Simulation summary

CaV3O6 (P42/nmc); DFT-r2SCAN; formation energy per atom: -2.8 eV per atom
Pd5Au3 (Cmmm); DFT-r2SCAN; average vacancy-set energy: 1.06 eV
PrTeI (Pmmn, no. 59), nitrogen at an interstitial site; the study of a defect (r2SCAN+rVV10, against HSE06's band edges, with one trapped carrier's self-interaction removed); mid-gap defect formation energy in the most favourable chemical-potential limit: 1.89 eV; midgap interstitial formation energy E_form relative to the elemental phase: 0.86 eV
Ag8Cd15Al8WO32 (I-4); DFT-r2SCAN; total magnetic moment per atom: 0.0 μB per atom
thallium bismuth telluride (R-3m, no. 166), neutral tellurium vacancy defect, Te-rich chemical potentials; r2SCAN+rVV10; energy of formation: 1.9 eV
AlTi2Si3 (Amm2, no. 38), (001) facet; DFT-r2SCAN; surface energy γ: 1.6 J/m2
HfLa2N3 (C2/c, no. 15); DFT-r2SCAN; V/N: 17 Å3/atom
anatase titania (I41/amd, no. 141); DFT-HSE06; formation energy per atom: -3.2 eV per atom [experimental value: formation enthalpy = -939.7 kJ/mol (anatase, 298 K)]
BaCsI3 (Cmcm, no. 63); r2SCAN+rVV10; bulk modulus B: 14 GPa
1T-hafnium disulphide, scheme: MBD-FI, parts: layers; HSE06 without dispersion (on r2SCAN+D4's structures); exfoliation energy per unit area from dispersion-uncorrected HSE06: -1.3 meV Å⁻²
SiSeS (P21/c, no. 14); DFT-r2SCAN; shear modulus μ: 7 GPa; tensile modulus: 16 GPa
Al3Ni2Nd (P6/mmm, no. 191); DFT-r2SCAN; volumetric mass density: 5.81 g/cm3; energy relative to the most stable decomposition products: 28 meV/atom; total density of states (TDOS) at E_F: 0.56 per eV per atom
TiSc2N3 (I4/mmm, no. 139); r2SCAN+rVV10; total magnetic moment per atom: 0.0 μB per atom
chalcopyrite copper gallium selenide; DFT-HSE06; calculated smallest valence-to-conduction band separation at the same k-point: 1.36 eV; calculated electronic band gap E_g with SOC included: 1.30 eV; volumetric mass density: 5.45 g/cm3; energy relative to the most stable decomposition products: -93 meV/atom [experimental value: band gap = 1.67 eV (chalcopyrite), band gap = 1.7 eV (experimental value quoted from Samanta), density = 5.56 g/cm³ (chalcopyrite)]
Sc2GeTe (R-3m, no. 166); DFT-r2SCAN; total magnetic moment per atom: 0.0 μB per atom
kagome Sn2Fe3 (R-3m, no. 166), (10-11) facet; DFT-r2SCAN; work function: 4.6 eV
Ag2ZnSnS4 (I-4); DFT-r2SCAN; bulk modulus B: 62 GPa
gallium niobate (C2/m, no. 12); r2SCANh; calculated smallest valence-to-conduction band separation at the same k-point: 5.22 eV; calculated electronic band gap E_g with SOC included: 4.94 eV; volumetric mass density: 5.09 g/cm3; energy relative to the most stable decomposition products: -14 meV/atom
Rh6CuIn5 (Cmmm), (132) surface; DFT-r2SCAN; surface energy γ: 1.5 J/m2
Nb36N35S (P-3m1, no. 164), nonmagnetic calculation; DFT-r2SCAN; volumetric mass density: 8.26 g/cm3; cohesion energy: 6.85 eV per atom; total density of states (TDOS) at E_F: 0.166 per eV per atom
Au2OsSc8 (C2/m, no. 12); r2SCANh; formation energy per atom: -0.6 eV per atom
GaCdAgTe3 (I-42d, no. 122), (106) facet; r2SCAN+rVV10; surface energy γ: 0.4 J/m2
Zr3Si (P42/n); r2SCAN, Reuss's bound at 300 K; B_R (300 K, r2SCAN): 114.9 GPa
SmPt3Cu2 (P6/mmm); DFT-r2SCAN; bulk modulus B: 176 GPa
TmLaO3 (Pnma, no. 62), (001) facet; DFT-r2SCAN; surface energy γ: 1.3 J/m2
NiAs-type titanium monoantimonide; the RPA on formation and cohesion (on r2SCAN's orbitals); cohesive energy in the random-phase approximation: 4.22 eV per atom
In5CuS8 thiospinel; r2SCAN+rVV10; volumetric mass density: 4.86 g/cm3; energy relative to the most stable decomposition products: -15 meV/atom; cohesion energy: 3.73 eV per atom [experimental value: Cu0.5In2.5S4 (alloy, spinel, Fd-3m): density = 4.85 g/cm³ (X-ray density)]
HgPm4Se3 (I4/mmm, no. 139); DFT-r2SCAN; volumetric mass density: 7.80 g/cm3; energy relative to the most stable decomposition products: -2 meV/atom; total density of states (TDOS) at E_F: 0.34 per eV per atom
AlCd2AgTe4 (I-42m, no. 121), aluminum-site cobalt; the study of a defect (r2SCAN+rVV10, against HSE06's band edges); mid-gap defect formation energy in the most favourable chemical-potential limit: 0.62 eV
ordered Ta0.25Nb0.75C (Cmmm, no. 65); DFT-r2SCAN; volumetric mass density: 9.39 g/cm3; energy relative to the most stable decomposition products: 12 meV/atom; cohesion energy: 7.85 eV per atom; total density of states (TDOS) at E_F: 0.33 per eV per atom
Bi14O24S (Cm, no. 8); DFT-HSE06; V/N: 17 Å3/atom
HgTl2SiTe4 (I-42m, no. 121), (321) facet; DFT-r2SCAN; surface energy γ: 0.2 J/m2